Relaxed structures from a DFT study of K on C's site in C (Fd-3m)

They can include metastable forms and reference structures, such as a clean host or a free molecule. Learned potentials proposed many of the starting structures, and made any amorphous part.

A periodic cell (C127K, charge -3), relaxed in DD-RSH-CAM with forces of up to 0.13 eV/Å left:
128
Lattice="7.1195 -7.1195 0 7.1195 0 7.1195 0 -7.1195 7.1195" pbc="T T T"
C 4.868 -3.976 1.321
C 3.139 -2.247 1.316
C 6.384 -5.478 1.64
C 1.592 -0.682 1.568
C 7.611 -8.478 2.246
C 3.991 -4.891 2.227
C 2.226 -3.122 2.222
C 5.75 -6.631 2.262
C 6.687 -7.554 3.107
C 4.869 -5.798 3.141
C 8.452 -5.79 3.106
C 3.111 -4.008 3.11
C 6.692 -3.977 3.142
C 1.323 -2.245 3.132
C 4.899 -2.22 3.108
C 3.139 -0.429 3.134
C 7.569 -10.234 4.002
C 9.345 -8.454 4.009
C 5.792 -8.449 3.999
C 4.002 -6.671 4.004
C 7.565 -6.673 4
C 2.227 -4.895 3.995
C 5.782 -4.891 4.015
C 4.004 -3.115 4.003
C 6.678 -9.346 4.891
C 4.898 -7.564 4.89
C 8.457 -7.563 4.894
C 3.14 -5.801 4.871
C 6.677 -5.783 4.895
C 10.239 -5.786 4.891
C 1.323 -3.985 4.872
C 4.899 -4.01 4.897
C 8.457 -4.004 4.891
C 6.692 -2.254 4.864
C 3.111 -2.223 4.895
C 4.869 -0.433 4.864
C 7.612 -11.99 5.758
C 5.791 -10.239 5.789
C 9.346 -10.228 5.782
C 4.007 -8.452 5.786
C 7.566 -8.454 5.783
C 11.111 -8.459 5.778
C 5.787 -6.674 5.783
C 9.345 -6.675 5.783
C 2.256 -6.64 5.758
C 4.013 -4.895 5.782
C 7.565 -4.896 5.783
C 5.781 -3.127 5.778
C 1.599 -5.544 6.431
C 6.388 -0.751 6.368
C 6.687 -11.13 6.684
C 4.898 -9.346 6.674
C 8.457 -9.343 6.673
C 3.117 -7.561 6.676
C 6.677 -7.565 6.672
C 10.233 -7.566 6.672
C 4.9 -5.786 6.673
C 8.458 -5.784 6.671
C 12.025 -5.796 6.684
C 3.14 -3.983 6.688
C 6.677 -4.008 6.671
C 10.239 -4.005 6.673
C 4.869 -2.254 6.685
C 8.452 -2.219 6.677
C 9.375 -11.99 7.528
C 12.87 -8.493 7.52
K 7.441 -13.785 7.559
C 5.75 -11.976 7.606
C 4.002 -10.233 7.567
C 7.566 -10.237 7.565
C 11.122 -10.236 7.557
C 2.254 -8.478 7.596
C 5.787 -8.454 7.563
C 9.344 -8.454 7.562
C 4.005 -6.675 7.562
C 7.566 -6.675 7.562
C 11.127 -6.675 7.562
C 5.787 -4.896 7.561
C 9.344 -4.896 7.563
C 7.566 -3.113 7.56
C 8.452 -11.131 8.448
C 12.025 -7.554 8.441
C 3.117 -5.789 8.447
C 6.687 -2.22 8.441
C 6.677 -9.342 8.454
C 10.239 -9.346 8.451
C 4.899 -7.564 8.451
C 8.457 -7.566 8.453
C 6.677 -5.785 8.453
C 10.233 -5.784 8.453
C 4.898 -4.003 8.451
C 8.457 -4.007 8.451
C 11.126 -12.018 9.338
C 5.782 -10.222 9.347
C 9.343 -10.237 9.339
C 12.911 -10.231 9.336
C 4.012 -8.455 9.343
C 7.565 -8.454 9.342
C 11.13 -8.45 9.337
C 5.786 -6.676 9.341
C 9.344 -6.675 9.342
C 7.566 -4.896 9.341
C 9.373 -13.829 9.365
C 7.534 -11.979 9.379
C 10.237 -11.126 10.23
C 8.457 -9.346 10.233
C 12.021 -9.341 10.228
C 6.677 -7.566 10.229
C 10.239 -7.564 10.233
C 4.898 -5.786 10.234
C 8.457 -5.786 10.23
C 6.679 -4.004 10.234
C 11.122 -13.798 11.12
C 9.343 -12.018 11.12
C 12.911 -12.021 11.126
C 7.561 -10.235 11.122
C 11.128 -10.235 11.122
C 5.782 -8.459 11.109
C 9.342 -8.452 11.124
C 7.566 -6.678 11.124
C 12.021 -11.128 12.016
C 10.237 -9.344 12.013
C 8.452 -7.56 12.018
C 6.688 -5.797 12.017
C 12.87 -13.839 12.863
C 11.131 -12.02 12.907
C 9.342 -10.233 12.905
C 7.534 -8.491 12.866

A periodic cell (C127K, charge +3, net moment 2 μB), relaxed in DD-RSH-CAM with forces of up to 0.12 eV/Å left:
128
Lattice="7.1195 -7.1195 0 7.1195 0 7.1195 0 -7.1195 7.1195" pbc="T T T"
C 3.149 -2.259 1.344
C 4.86 -3.97 1.355
C 6.39 -5.49 1.625
C 1.615 -0.712 1.597
C 7.578 -8.481 2.248
C 3.984 -4.888 2.23
C 2.228 -3.13 2.226
C 5.758 -6.66 2.251
C 6.686 -7.555 3.123
C 4.861 -5.762 3.147
C 8.447 -5.794 3.125
C 3.111 -4.004 3.113
C 6.652 -3.969 3.149
C 1.348 -2.255 3.143
C 4.894 -2.222 3.11
C 3.149 -0.457 3.146
C 7.558 -10.235 4.002
C 5.784 -8.455 4.002
C 9.347 -8.457 4.017
C 4.006 -6.684 4.001
C 7.564 -6.674 4.013
C 2.228 -4.892 3.988
C 5.778 -4.889 4.022
C 4.004 -3.115 4.003
C 6.678 -9.343 4.894
C 4.9 -7.564 4.894
C 8.456 -7.565 4.9
C 3.149 -5.774 4.859
C 6.676 -5.785 4.901
C 10.234 -5.786 4.896
C 1.348 -3.975 4.862
C 4.894 -4.008 4.895
C 8.456 -4.008 4.895
C 6.652 -2.262 4.856
C 3.111 -2.226 4.892
C 4.861 -0.468 4.857
C 7.578 -11.988 5.757
C 5.784 -10.234 5.782
C 9.348 -10.219 5.779
C 4.007 -8.456 5.781
C 7.563 -8.453 5.785
C 11.104 -8.462 5.775
C 2.26 -6.665 5.752
C 5.787 -6.676 5.785
C 9.342 -6.674 5.784
C 4.02 -4.892 5.779
C 7.565 -4.897 5.785
C 5.778 -3.135 5.776
C 1.615 -5.518 6.408
C 6.39 -0.74 6.38
C 4.86 -2.26 6.649
C 6.686 -11.113 6.682
C 4.9 -9.343 6.673
C 8.456 -9.337 6.672
C 3.13 -7.558 6.68
C 6.678 -7.563 6.674
C 10.227 -7.565 6.672
C 4.905 -5.785 6.672
C 8.455 -5.786 6.673
C 12.003 -5.795 6.683
C 3.15 -3.971 6.66
C 6.676 -4.014 6.672
C 10.234 -4.009 6.674
C 8.448 -2.239 6.681
C 12.877 -8.485 7.549
K 7.516 -13.794 7.562
C 5.758 -11.984 7.576
C 9.38 -11.982 7.553
C 4.007 -10.236 7.554
C 7.564 -10.223 7.563
C 11.126 -10.233 7.571
C 2.26 -8.487 7.571
C 5.787 -8.453 7.561
C 9.342 -8.453 7.563
C 4.017 -6.675 7.562
C 7.565 -6.675 7.562
C 11.113 -6.675 7.562
C 5.787 -4.897 7.564
C 9.342 -4.897 7.561
C 7.564 -3.127 7.561
C 8.448 -11.111 8.443
C 12.003 -7.554 8.441
C 3.131 -5.792 8.444
C 6.686 -2.237 8.442
C 6.676 -9.336 8.452
C 10.234 -9.341 8.451
C 4.905 -7.565 8.452
C 8.455 -7.563 8.451
C 6.678 -5.786 8.451
C 10.227 -5.785 8.452
C 4.9 -4.007 8.452
C 8.456 -4.013 8.452
C 11.126 -12.013 9.343
C 5.778 -10.215 9.348
C 9.346 -10.233 9.344
C 12.904 -10.235 9.342
C 4.02 -8.457 9.345
C 7.565 -8.452 9.34
C 11.124 -8.456 9.343
C 5.787 -6.673 9.34
C 9.342 -6.676 9.34
C 7.563 -4.897 9.34
C 9.379 -13.804 9.372
C 7.554 -11.983 9.372
C 10.236 -11.125 10.231
C 8.456 -9.341 10.229
C 12.018 -9.343 10.23
C 6.676 -7.565 10.223
C 10.234 -7.563 10.229
C 4.9 -5.785 10.23
C 8.456 -5.785 10.224
C 6.678 -4.007 10.23
C 11.126 -13.786 11.124
C 9.345 -12.013 11.122
C 12.904 -12.014 11.122
C 7.574 -10.235 11.122
C 11.125 -10.234 11.122
C 5.778 -8.461 11.103
C 9.345 -8.456 11.122
C 7.564 -6.675 11.111
C 12.018 -11.126 12.013
C 10.236 -9.344 12.013
C 8.447 -7.556 11.999
C 6.686 -5.795 12.001
C 12.878 -13.809 12.873
C 11.124 -12.014 12.901
C 9.345 -10.236 12.9
C 7.554 -8.486 12.872

A periodic cell (C127K, charge +2, net moment 3 μB), relaxed in DD-RSH-CAM with forces of up to 0.15 eV/Å left:
128
Lattice="7.1195 -7.1195 0 7.1195 0 7.1195 0 -7.1195 7.1195" pbc="T T T"
C 4.86 -3.969 1.349
C 3.142 -2.252 1.333
C 6.416 -5.475 1.642
C 1.587 -0.68 1.566
C 3.985 -4.887 2.231
C 2.225 -3.126 2.224
C 7.583 -8.483 2.251
C 5.759 -6.648 2.264
C 6.688 -7.554 3.123
C 4.86 -5.769 3.149
C 8.453 -5.788 3.127
C 3.108 -4.004 3.114
C 1.336 -2.251 3.138
C 4.89 -2.221 3.108
C 3.142 -0.445 3.139
C 6.658 -3.965 3.152
C 7.564 -10.235 4.003
C 5.787 -8.453 4.003
C 9.344 -8.456 4.013
C 4.005 -6.679 4.003
C 7.566 -6.672 4.013
C 2.225 -4.893 3.992
C 5.776 -4.888 4.024
C 4 -3.115 4.002
C 6.68 -9.343 4.894
C 4.901 -7.564 4.894
C 8.457 -7.564 4.899
C 3.142 -5.785 4.866
C 6.676 -5.784 4.901
C 10.239 -5.787 4.897
C 1.336 -3.979 4.867
C 4.89 -4.009 4.897
C 8.459 -4.008 4.895
C 6.658 -2.265 4.853
C 3.108 -2.226 4.891
C 4.86 -0.461 4.856
C 7.583 -11.986 5.754
C 5.787 -10.234 5.784
C 9.344 -10.224 5.781
C 4.008 -8.455 5.782
C 7.565 -8.453 5.785
C 11.105 -8.463 5.774
C 2.258 -6.668 5.753
C 5.787 -6.675 5.786
C 9.344 -6.674 5.785
C 4.013 -4.895 5.782
C 7.566 -4.897 5.785
C 5.776 -3.136 5.775
C 1.587 -5.55 6.439
C 6.417 -0.755 6.363
C 6.688 -11.114 6.683
C 4.901 -9.343 6.673
C 8.457 -9.338 6.673
C 3.127 -7.561 6.677
C 6.679 -7.564 6.673
C 10.231 -7.565 6.672
C 4.902 -5.785 6.673
C 8.457 -5.786 6.673
C 12.015 -5.799 6.686
C 3.142 -3.978 6.672
C 6.676 -4.013 6.671
C 10.239 -4.01 6.674
C 4.86 -2.261 6.656
C 8.454 -2.24 6.675
C 12.878 -8.497 7.536
K 7.396 -13.794 7.562
C 5.758 -11.972 7.589
C 9.378 -11.984 7.555
C 4.005 -10.234 7.558
C 7.566 -10.224 7.565
C 11.125 -10.235 7.566
C 2.259 -8.485 7.569
C 5.787 -8.452 7.561
C 9.345 -8.452 7.563
C 4.013 -6.675 7.562
C 7.566 -6.675 7.562
C 11.119 -6.675 7.562
C 5.787 -4.898 7.563
C 9.344 -4.897 7.562
C 7.566 -3.126 7.559
C 8.454 -11.109 8.449
C 12.016 -7.551 8.438
C 3.127 -5.789 8.447
C 6.688 -2.235 8.442
C 6.676 -9.336 8.453
C 10.239 -9.34 8.45
C 4.902 -7.564 8.451
C 8.457 -7.564 8.451
C 6.678 -5.786 8.451
C 10.231 -5.784 8.453
C 4.9 -4.007 8.451
C 8.457 -4.011 8.451
C 11.127 -12.014 9.343
C 5.776 -10.213 9.349
C 9.35 -10.23 9.344
C 12.906 -10.236 9.34
C 4.013 -8.455 9.342
C 7.566 -8.452 9.339
C 11.132 -8.453 9.341
C 5.787 -6.674 9.339
C 9.344 -6.675 9.339
C 7.565 -4.897 9.34
C 9.378 -13.801 9.371
C 7.565 -11.968 9.388
C 10.24 -11.124 10.232
C 8.458 -9.341 10.229
C 12.023 -9.343 10.23
C 6.676 -7.566 10.224
C 10.239 -7.563 10.227
C 4.901 -5.785 10.23
C 8.457 -5.786 10.225
C 6.68 -4.007 10.23
C 11.124 -13.79 11.121
C 9.35 -12.013 11.125
C 12.907 -12.016 11.121
C 7.574 -10.235 11.122
C 11.129 -10.234 11.122
C 5.776 -8.462 11.101
C 9.35 -8.457 11.118
C 7.566 -6.678 11.112
C 12.023 -11.126 12.014
C 10.24 -9.345 12.012
C 8.453 -7.562 11.997
C 6.688 -5.796 12.002
C 12.878 -13.821 12.86
C 11.132 -12.016 12.903
C 9.35 -10.239 12.9
C 7.565 -8.501 12.856

A periodic cell (C127K, net moment 1 μB), relaxed in HSE06 with forces of up to 0.23 eV/Å left:
128
Lattice="7.1195 -7.1195 0 7.1195 0 7.1195 0 -7.1195 7.1195" pbc="T T T"
K 7.562 -6.65 0.986
C 4.849 -3.96 1.328
C 3.155 -2.266 1.326
C 6.374 -5.48 1.526
C 1.623 -0.732 1.501
C 3.977 -4.882 2.228
C 2.232 -3.137 2.227
C 7.62 -8.528 2.256
C 5.701 -6.614 2.265
C 6.687 -7.549 3.108
C 8.441 -5.796 3.11
C 3.107 -4.008 3.12
C 1.346 -2.265 3.147
C 4.896 -2.219 3.12
C 3.155 -0.458 3.147
C 4.848 -5.769 3.152
C 6.657 -3.958 3.153
C 7.563 -10.243 4.005
C 9.353 -8.466 4.02
C 5.786 -8.449 3.987
C 3.99 -6.672 4.006
C 7.561 -6.673 4.006
C 2.217 -4.898 4.002
C 5.767 -4.881 4.023
C 4 -3.115 4.01
C 6.676 -9.341 4.884
C 4.897 -7.563 4.884
C 8.456 -7.567 4.894
C 3.124 -5.795 4.879
C 6.67 -5.781 4.894
C 10.23 -5.788 4.884
C 1.323 -3.994 4.88
C 4.889 -4 4.907
C 8.45 -4.008 4.883
C 3.117 -2.228 4.906
C 6.684 -2.237 4.877
C 4.882 -0.434 4.879
C 7.562 -12.007 5.761
C 5.781 -10.229 5.77
C 9.339 -10.236 5.785
C 4.009 -8.457 5.768
C 7.561 -8.454 5.779
C 11.122 -8.452 5.785
C 2.231 -6.675 5.759
C 5.782 -6.674 5.778
C 9.341 -6.675 5.779
C 3.999 -4.897 5.784
C 7.561 -4.895 5.779
C 5.783 -3.113 5.784
C 1.477 -5.648 6.487
C 6.564 -0.567 6.499
C 6.667 -11.112 6.667
C 4.895 -9.344 6.664
C 8.452 -9.342 6.67
C 3.129 -7.572 6.663
C 6.673 -7.564 6.667
C 10.231 -7.563 6.67
C 4.896 -5.786 6.669
C 8.452 -5.785 6.667
C 12.003 -5.78 6.664
C 3.123 -3.995 6.679
C 6.675 -4.006 6.669
C 10.232 -4.008 6.663
C 4.886 -2.232 6.681
C 8.459 -2.239 6.659
C 9.341 -12.016 7.545
C 2.291 -8.527 7.544
C 12.909 -8.449 7.534
C 5.708 -11.943 7.551
C 4 -10.235 7.555
C 7.554 -10.226 7.556
C 11.122 -10.233 7.56
C 5.782 -8.453 7.556
C 9.34 -8.453 7.559
C 4.009 -6.682 7.554
C 7.561 -6.675 7.557
C 11.115 -6.668 7.556
C 5.783 -4.896 7.558
C 9.339 -4.896 7.556
C 7.568 -3.121 7.553
C 8.433 -11.118 8.445
C 10.233 -9.343 8.447
C 4.901 -7.568 8.449
C 8.452 -7.564 8.448
C 12.012 -7.544 8.442
C 3.122 -5.805 8.445
C 6.674 -5.786 8.447
C 10.226 -5.782 8.449
C 4.895 -4.006 8.447
C 8.456 -4.012 8.448
C 6.693 -2.229 8.441
C 6.67 -9.337 8.45
C 11.121 -12.02 9.335
C 5.767 -10.21 9.348
C 9.336 -10.234 9.334
C 12.907 -10.233 9.332
C 4.022 -8.466 9.346
C 7.56 -8.452 9.338
C 11.123 -8.448 9.332
C 5.784 -6.675 9.337
C 9.338 -6.675 9.337
C 7.561 -4.898 9.337
C 9.416 -13.854 9.379
C 7.503 -11.933 9.387
C 10.23 -11.128 10.22
C 8.451 -9.344 10.227
C 12.017 -9.341 10.218
C 6.674 -7.564 10.228
C 10.232 -7.564 10.226
C 4.895 -5.788 10.227
C 8.451 -5.787 10.228
C 6.674 -4.006 10.227
C 11.129 -13.799 11.125
C 9.337 -12.018 11.109
C 12.901 -12.016 11.113
C 7.556 -10.225 11.125
C 11.122 -10.235 11.108
C 5.784 -8.451 11.121
C 9.341 -8.455 11.112
C 7.561 -6.676 11.116
C 12.012 -11.124 12.001
C 10.235 -9.347 12
C 8.453 -7.57 12.001
C 6.67 -5.787 12.002
C 12.893 -13.806 12.88
C 11.116 -12.015 12.889
C 9.342 -10.243 12.887
C 7.553 -8.467 12.876

A periodic cell (C127K, charge -1), relaxed in DD-RSH-CAM with forces of up to 0.12 eV/Å left:
128
Lattice="7.1195 -7.1195 0 7.1195 0 7.1195 0 -7.1195 7.1195" pbc="T T T"
K 7.545 -6.662 0.982
C 4.857 -3.958 1.328
C 3.159 -2.26 1.326
C 6.381 -5.483 1.524
C 1.624 -0.726 1.498
C 3.984 -4.878 2.232
C 2.239 -3.131 2.23
C 7.627 -8.525 2.261
C 5.708 -6.611 2.269
C 6.69 -7.547 3.113
C 8.444 -5.794 3.108
C 3.113 -4.005 3.122
C 1.349 -2.26 3.148
C 4.904 -2.214 3.122
C 3.158 -0.451 3.147
C 4.854 -5.769 3.155
C 6.667 -3.957 3.153
C 7.573 -10.239 4.01
C 9.358 -8.462 4.021
C 5.792 -8.445 3.993
C 3.998 -6.665 4.01
C 7.566 -6.67 4.009
C 2.224 -4.894 4.008
C 5.775 -4.878 4.025
C 4.006 -3.11 4.013
C 6.682 -9.339 4.887
C 4.902 -7.558 4.887
C 8.461 -7.563 4.897
C 3.131 -5.795 4.884
C 6.676 -5.778 4.898
C 10.236 -5.784 4.886
C 1.325 -3.99 4.887
C 4.896 -3.997 4.91
C 8.456 -4.005 4.886
C 3.122 -2.222 4.909
C 6.693 -2.234 4.883
C 4.888 -0.426 4.886
C 7.59 -12.007 5.773
C 5.79 -10.227 5.776
C 9.345 -10.231 5.789
C 7.568 -8.45 5.782
C 4.013 -8.45 5.773
C 11.128 -8.448 5.79
C 2.236 -6.651 5.769
C 5.787 -6.671 5.783
C 9.347 -6.671 5.782
C 4.006 -4.892 5.788
C 7.567 -4.891 5.783
C 5.789 -3.11 5.789
C 1.471 -5.661 6.523
C 6.565 -0.571 6.519
C 6.677 -11.112 6.667
C 4.902 -9.339 6.665
C 8.458 -9.338 6.674
C 3.131 -7.564 6.662
C 6.68 -7.56 6.671
C 10.237 -7.558 6.674
C 4.901 -5.782 6.673
C 8.459 -5.782 6.671
C 12.011 -5.778 6.667
C 3.131 -3.989 6.689
C 6.681 -4.003 6.673
C 10.237 -4.004 6.665
C 4.89 -2.23 6.691
C 8.463 -2.232 6.662
C 9.351 -12.009 7.526
C 2.294 -8.517 7.545
C 12.907 -8.453 7.53
C 5.719 -11.942 7.553
C 4.006 -10.23 7.558
C 7.56 -10.226 7.56
C 11.128 -10.228 7.56
C 5.788 -8.449 7.56
C 9.346 -8.449 7.563
C 4.013 -6.678 7.558
C 7.567 -6.671 7.562
C 11.123 -6.663 7.56
C 5.79 -4.893 7.562
C 9.345 -4.892 7.561
C 7.575 -3.116 7.558
C 8.443 -11.119 8.445
C 10.239 -9.34 8.45
C 12.017 -7.542 8.446
C 3.124 -5.797 8.443
C 4.9 -4.001 8.449
C 6.697 -2.225 8.445
C 6.677 -9.333 8.453
C 4.906 -7.563 8.453
C 8.459 -7.56 8.453
C 6.68 -5.781 8.453
C 10.232 -5.778 8.453
C 8.462 -4.007 8.453
C 11.127 -12.017 9.337
C 9.341 -10.232 9.337
C 12.914 -10.231 9.337
C 4.027 -8.462 9.349
C 7.566 -8.448 9.343
C 11.129 -8.444 9.337
C 5.79 -6.672 9.343
C 9.344 -6.67 9.344
C 7.569 -4.894 9.343
C 9.418 -13.848 9.376
C 7.51 -11.936 9.384
C 5.775 -10.208 9.35
C 10.235 -11.124 10.222
C 8.458 -9.34 10.231
C 12.023 -9.337 10.223
C 6.681 -7.559 10.235
C 10.238 -7.56 10.232
C 4.901 -5.782 10.232
C 8.457 -5.783 10.235
C 6.681 -4.003 10.233
C 11.134 -13.796 11.128
C 9.341 -12.015 11.112
C 12.911 -12.015 11.122
C 7.56 -10.223 11.128
C 11.128 -10.232 11.113
C 5.79 -8.447 11.126
C 9.344 -8.448 11.121
C 7.568 -6.672 11.127
C 12.02 -11.121 12.005
C 10.24 -9.342 12.004
C 8.459 -7.56 12.016
C 6.683 -5.784 12.017
C 12.904 -13.81 12.891
C 11.123 -12.013 12.894
C 9.346 -10.238 12.892
C 7.55 -8.46 12.887

A periodic cell (C127K, charge -1, atomic moments summing to 1.6 μB), relaxed in r2SCAN with forces of up to 0.44 eV/Å left:
128
Lattice="7.1195 -7.1195 0 7.1195 0 7.1195 0 -7.1195 7.1195" pbc="T T T"
C 4.866 -3.972 1.324
C 3.145 -2.251 1.325
C 6.416 -5.473 1.612
C 1.625 -0.696 1.582
C 3.991 -4.889 2.226
C 2.231 -3.127 2.226
C 7.604 -8.489 2.257
C 5.745 -6.626 2.264
C 6.689 -7.549 3.112
C 4.863 -5.787 3.145
C 8.454 -5.784 3.11
C 3.113 -4.009 3.113
C 6.685 -3.97 3.144
C 1.335 -2.252 3.139
C 4.899 -2.223 3.11
C 3.145 -0.437 3.138
C 7.57 -10.238 4.006
C 9.35 -8.458 4.014
C 5.792 -8.448 3.997
C 3.999 -6.67 4.007
C 7.569 -6.668 4.005
C 2.224 -4.895 3.999
C 5.781 -4.888 4.016
C 4.003 -3.116 4.005
C 6.68 -9.343 4.89
C 4.899 -7.562 4.889
C 8.459 -7.562 4.895
C 3.131 -5.796 4.877
C 6.677 -5.781 4.896
C 10.239 -5.782 4.89
C 1.324 -3.993 4.88
C 4.897 -4.01 4.896
C 8.46 -4.003 4.89
C 6.686 -2.257 4.857
C 3.112 -2.225 4.896
C 4.866 -0.436 4.859
C 7.598 -12.005 5.774
C 5.791 -10.233 5.784
C 9.343 -10.231 5.783
C 7.567 -8.453 5.782
C 11.111 -8.459 5.775
C 4.008 -8.45 5.782
C 5.787 -6.674 5.782
C 9.346 -6.672 5.781
C 2.24 -6.644 5.77
C 4.008 -4.895 5.782
C 7.568 -4.894 5.781
C 5.78 -3.128 5.775
C 6.414 -0.728 6.361
C 1.51 -5.624 6.515
C 6.683 -11.124 6.678
C 4.899 -9.342 6.669
C 8.457 -9.341 6.672
C 3.122 -7.557 6.672
C 6.678 -7.563 6.67
C 10.233 -7.564 6.669
C 4.901 -5.783 6.671
C 8.459 -5.783 6.67
C 12.022 -5.788 6.676
C 3.131 -3.989 6.684
C 6.676 -4.009 6.668
C 10.239 -4.002 6.67
C 4.863 -2.259 6.675
C 8.454 -2.224 6.672
C 9.36 -12.001 7.532
C 12.865 -8.496 7.515
C 5.754 -11.968 7.588
C 4.004 -10.23 7.562
C 7.566 -10.232 7.562
C 11.118 -10.239 7.557
C 2.266 -8.481 7.575
C 5.787 -8.452 7.56
C 9.345 -8.452 7.56
C 4.009 -6.672 7.56
C 7.566 -6.673 7.56
C 11.124 -6.67 7.557
C 5.787 -4.894 7.561
C 9.346 -4.894 7.559
C 7.568 -3.118 7.556
K 7.382 -13.922 7.684
C 8.456 -11.121 8.448
C 10.239 -9.341 8.448
C 4.902 -7.562 8.45
C 8.457 -7.562 8.45
C 12.019 -7.551 8.438
C 3.122 -5.784 8.445
C 4.899 -4.001 8.449
C 6.688 -2.225 8.436
C 6.678 -9.339 8.451
C 6.679 -5.783 8.45
C 10.233 -5.782 8.45
C 8.459 -4.008 8.45
C 11.128 -12.013 9.337
C 5.781 -10.217 9.345
C 9.346 -10.231 9.338
C 12.911 -10.23 9.336
C 4.02 -8.457 9.344
C 7.566 -8.451 9.338
C 11.13 -8.448 9.336
C 5.788 -6.672 9.339
C 9.344 -6.673 9.339
C 7.566 -4.895 9.34
C 9.385 -13.807 9.368
C 7.549 -11.966 9.377
C 10.239 -11.121 10.227
C 8.459 -9.34 10.228
C 12.022 -9.339 10.226
C 6.677 -7.564 10.227
C 10.239 -7.561 10.229
C 4.899 -5.782 10.23
C 8.457 -5.785 10.229
C 6.681 -4.002 10.231
C 11.123 -13.793 11.118
C 9.346 -12.012 11.119
C 12.911 -12.016 11.12
C 7.566 -10.232 11.119
C 11.129 -10.233 11.119
C 5.78 -8.458 11.105
C 9.345 -8.45 11.119
C 7.566 -6.675 11.119
C 12.023 -11.124 12.012
C 10.24 -9.341 12.008
C 8.456 -7.559 12.009
C 6.684 -5.79 12.011
C 12.874 -13.82 12.856
C 11.129 -12.014 12.902
C 9.346 -10.232 12.9
C 7.55 -8.491 12.853
